Li<sub>4</sub>Y<sub>3</sub>PuTe<sub>8</sub> [R-3m, No. 166] was studied in r2SCAN+rVV10, where its volume per atom equals 28.7 Å^3/atom.
Na2HfGeTe4 [P2/m] was studied in r2SCAN+rVV10, where its volume per atom equals 28.5 Å^3/atom.
Rb<sub>5</sub>AuPoO<sub>2</sub> [P4/mmm, No. 123] was studied in r2SCAN+rVV10, where its volume per atom equals 33.7 Å^3/atom.
C22H28F2O9 [C2] was studied in r2SCAN+rVV10, where its volume per atom equals 8.9 Å^3/atom.
Ti3Ir3Ge2Si [P-62m] was studied in DFT (r2SCAN), where its volume per atom equals 14.9 Å^3/atom.
ordered Ba<sub>0.5</sub>Sr<sub>0.5</sub>Au<sub>2</sub> [Immm, No. 71] was studied in DFT (r2SCAN), where its volume per atom equals 26.9 Å^3/atom.
CuGa4AlTe8 [P-42m] was studied in r2SCAN+rVV10, where its volume per atom equals 29.8 Å^3/atom.
K₄S₈Sc₃U [R3̄m, #166] was studied in DFT (r2SCAN), where its volume per atom equals 24.1 Å^3/atom.
Within DFT (r2SCAN), YbMn<sub>2</sub> [Ama2, No. 40] is found to have a volume per atom of 20.2 Å^3/atom.
Sr<sub>2</sub>PtZrO<sub>6</sub> [Fm-3m, No. 225] was studied in DFT (r2SCAN), where its volume per atom equals 13.2 Å^3/atom.
Within DFT (r2SCAN), MnGaIO6 [P-31c] is found to have a volume per atom of 11.4 Å^3/atom.
Within r2SCAN+rVV10, Rb<sub>2</sub>CdAsH [P2<sub>1</sub>/m, No. 11] is found to have a volume per atom of 29.9 Å^3/atom.
Within r2SCAN+rVV10, C<sub>8</sub>H<sub>24</sub>AsInSi<sub>2</sub> [P-1, No. 2] is found to have a volume per atom of 10.1 Å^3/atom.
Ti<sub>12</sub>Nb<sub>6</sub>Ir [R-3, No. 148] was studied in DFT (r2SCAN), where its volume per atom equals 17.6 Å^3/atom.
Within r2SCAN+rVV10, C<sub>14</sub>H<sub>22</sub>N<sub>2</sub>Sn [Cmcm, No. 63] is found to have a volume per atom of 8.9 Å^3/atom.
C8H16CuIN4S2 [C2/c] was studied in r2SCAN+rVV10, where its volume per atom equals 10.6 Å^3/atom.
Within r2SCAN+rVV10, C7H7NO5 [P21/c] is found to have a volume per atom of 9.1 Å^3/atom.
Ca<sub>2</sub>PdSn<sub>3</sub> [Cm, No. 8] was studied in DFT (r2SCAN), where its volume per atom equals 25.4 Å^3/atom.
Ra<sub>2</sub>PmRuO<sub>6</sub> [Fm-3m, No. 225] was studied in DFT (r2SCAN), where its volume per atom equals 15.7 Å^3/atom.
Mn2NiP [I-4] was studied in DFT (r2SCAN), where its volume per atom equals 12.7 Å^3/atom.
Within DFT (r2SCAN), Co<sub>2</sub>AlSi [P4/mmm, No. 123] is found to have a volume per atom of 10.8 Å^3/atom.
Within r2SCAN+rVV10, Cs<sub>2</sub>LiSrBr<sub>5</sub> [Cmc2<sub>1</sub>, No. 36] is found to have a volume per atom of 36.9 Å^3/atom.
Mg<sub>5</sub>CuGa<sub>4</sub> [P4/mmm, No. 123] was studied in DFT (r2SCAN), where its volume per atom equals 17.9 Å^3/atom.
Experiment gives Se2Cl2 (P21/c) a volume of 29.72 Å³/atom (diffraction). Se<sub>2</sub>Cl<sub>2</sub> [P2<sub>1</sub>/c, No. 14] was studied in r2SCAN+rVV10, where its volume per atom equals 28.7 Å^3/atom.